Calculated properties

L12 PtFe3 was studied in LDA, where its net magnetic moment equals 1.98 μB/atom. When PtFe3 (Pm-3m) is measured, the saturation moment per atom is 2.2 μB (Cu3Au (L1_2) type, ordered, extrapolated to 0 K, magnetization). Within optB88-vdW, PtZrSe3Te in P3m1 is found to have a density of states within about 0.4 eV of the Fermi level of 0.230 states/eV per atom. A neutral Ge-site vacancy in GeSnSSe in R3m (28-atom cell, from the pure elements) was studied in PBEsol (remark: doubtful), where its formation energy equals 0.54 eV. Te2GeO6 in P2_1/c was studied in PET-OMAD-S (machine-learned potential), where its volume equals 14.5 Å³/atom. As measured, it has a volume of 14.81 Å³/atom (293 K, diffraction). MoW in Cmmm was studied in r2SCAN, where its density of states within about 0.2 eV of the Fermi level equals 0.492 states/eV per atom. Within PBE+D3(BJ), a neutral Ti-site vacancy (site 2 of 2) in Ti4HfSe10 in P-3m1 (45-atom cell) is found to have a mean outward shift of the defect site's first shell of neighbours of -0.112 Å and a largest shift of a host atom of 0.133 Å. Within PBE, F substituting for O (next to 3 Mg and 3 Zn) in Mg3ZnO4 in P21/m (1 in 16) (remark: doubtful) is found to have a net spin moment of the cell of 0.101 μB and a largest spin moment on one atom of 0.008 μB. Within HSE03, zinc-blende GaAs in F-43m is found to have a calculated band gap of 1.11 eV. Experiment gives it a band gap of 1.4 eV (cubic, 298 K). Within PBEsol, a Mo4W(010) slab in Fmmm (4.4 Å film) is found to have a work function of 4.51 eV. VNbO4 in F222 was studied in PBEsol, where its calculated band gap equals 0.00 eV. Within revPBE, IrNiGe2 in Pmn21 (remark: doubtful: it includes the strain energy of another functional's geometry) is found to have a formation energy of -0.25 eV/atom. Within HSE06, the (100) surface of ZrSe2 in P21/c (12.8 Å film) is found to have an ionization energy of 5.96 eV. Experimentally, ZrSe2 (P-3m1) has an ionisation energy of 6.12 eV (single crystal, (001) face, photoemission). Within PBE, Si in I-43m is found to have a lattice constant a of 10.12 Å. The (100) surface of Ga5AsSb4 in I-4 (19.0 Å film) was studied in HSE06@PBE, where its electron affinity equals 3.90 eV. Within r2SCAN, an InAs(001) slab in Pa-3 (7.4 Å film) (remark: doubtful: the cells may differ in a second way, such as a distortion that only some of them made, so their differences needn't come from the stated change) is found to have a calculated band gap of 1.42 eV. In experiments on bulk InAs (F-43m), the band gap is 0.35 eV (298 K). Within PBE, a neutral Co-site vacancy in Co2CaAs2 in I4/mmm (25-atom cell, from the pure elements) (remark: doubtful) is found to have a formation energy of 0.23 eV. ZnSiS3 in Cc was studied in MACE-MPA-0 (machine-learned potential), where its shear modulus (Hill average) equals 22.78 GPa, its Young's modulus (Hill average) equals 57.31 GPa, its Poisson's ratio (Hill average) equals 0.258, its longitudinal speed of sound in a polycrystal equals 4.894 km/s, its transverse speed of sound in a polycrystal equals 2.797 km/s and its elastic Debye temperature equals 332.1 K. Ta2GeSi3 in C2 was studied in PBE, where its lattice constant a equals 4.850 Å, its lattice constant b equals 8.641 Å, its lattice constant c equals 4.986 Å, its density equals 9.433 g/cm³, its mean distance to the nearest neighbour equals 2.568 Å and its mean distance from Ta to its 10 nearest neighbours equals 2.759 Å. Within revPBE+D3(BJ), an InCuO2(11-20) slab in P3m1 (8.6 Å film) (remark: doubtful: it includes the strain energy of another functional's geometry) is found to have a surface energy of 0.88 J/m2. a NbTaC2(11-20) slab in R-3m (4.7 Å film) was studied in LDA, where its mean distance to the nearest neighbour equals 2.146 Å, its distance between the film's outermost nuclei equals 3.121 Å and its shortest distance between two atoms equals 2.091 Å. Within GFN1-xTB (tight binding), SnGe3 in Fmm2 is found to have an elastic Debye temperature of 219.5 K. Within PBE+D3, a neutral Ga vacancy (site 3 of 3) in In2Ga3AlP6 in P1 (24-atom cell, from the pure elements) (remark: doubtful: it includes the strain energy of another functional's geometry) is found to have a formation energy of 4.21 eV. Nb4Hf2B2C3 in C2 was studied in PBE, where its volume equals 13.1 Å³/atom. a PbSnS2(110) slab in P4/mmm (8.7 Å film) was studied in PBE, where its electron affinity equals 3.51 eV. Within LDA, SnCa3Te4 in Pm-3m is found to have a formation energy of -1.39 eV/atom. a TiGeO4(100) slab in Pmn2_1 (7.3 Å film) was studied in MACE-MPA-0 (machine-learned potential), where its surface energy equals 1.56 J/m2. Within LDA, a W3GeSi5(001) slab in C2 (6.6 Å film) is found to have a calculated band gap of 0.00 eV. A S-for-F substitution in rock-salt NaF in Fm-3m (1 in 16) was studied in PBEsol, where its substitution energy equals 6.50 eV. Within r2SCAN+rVV10, neutral Hf on the Ga site in Ga2AgHf in P4/mmm (32-atom cell, from the pure elements) (remark: doubtful: it includes the strain energy of another functional's geometry) is found to have a formation energy of 0.93 eV. The (001) surface of CoNiGeSi in P21/m (17.5 Å film) was studied in PBEsol, where its mean distance to the nearest neighbour equals 2.285 Å, its distance between the film's outermost nuclei equals 16.33 Å and its shortest distance between two atoms equals 2.266 Å. Within PET-MAD-S 1.6 (machine-learned potential), VLaN2F2 in Imma is found to have a lowest optical phonon at the zone centre (negative if imaginary) of 52.77 cm⁻¹. A two-dimensional (2D) nanosheet of TiZrSe2Te2 in Pm (1 layer) was studied in optB88-vdW (remark: doubtful), where its work function equals 5.04 eV.